Calculated properties

Sn₂AlGaRh₄ (Pmmm) by MACE-MPA-0 (machine-learned potential) -> bulk modulus 159 GPa
SnGaRh₆ (Cmmm) by DFT-PBEsol -> bulk modulus 240 GPa
Ag2ZnTiS2Te2 (Fmm2) by PET-OMAD-S (machine-learned potential) -> bulk modulus 57 GPa
InAuMg (F-43m) by DFT-PBEsol -> bulk modulus 74 GPa
HfTeF₂ (R3m) by PET-MAD-S 1.6 (machine-learned potential) -> bulk modulus 105 GPa
Al₄NiGe (P4/mmm) by PET-OMat-S (machine-learned potential) -> bulk modulus 84 GPa
AgNa₃I₃Br (Pm-3m) by DFT-PBEsol -> bulk modulus 24 GPa
Li₄K₂AsSb (Pmm2) by DFT-PBEsol -> bulk modulus 19 GPa
Ga₂Zn₄Eu₅Ca (I4/mmm) by DFT-PBEsol -> bulk modulus 41 GPa
MgCd2Zn2Te5 (R3m) by DFT-PBEsol -> bulk modulus 43 GPa
ZnP₂ (P6₃/mmc) by DFT (LDA) -> bulk modulus 95 GPa; vs experiment: ZnP2 (P43212): bulk modulus = 62.91 GPa (listed as experimental)
Cd₂Hg₂MgS₅ (Imm2) by PET-OMAD-S (machine-learned potential) -> bulk modulus 58 GPa
Sc3MoSn2N2 (P3m1) by DFT-PBEsol -> bulk modulus 132 GPa
W₅Al₂ (R-3m) by PET-OMAD-S (machine-learned potential) -> bulk modulus 225 GPa
AlRh₂Nb (P4/mmm) by DFT-PBEsol -> bulk modulus 229 GPa
Cd₂Mg₂KAs₃ (R-3m) by DFT-PBEsol -> bulk modulus 38 GPa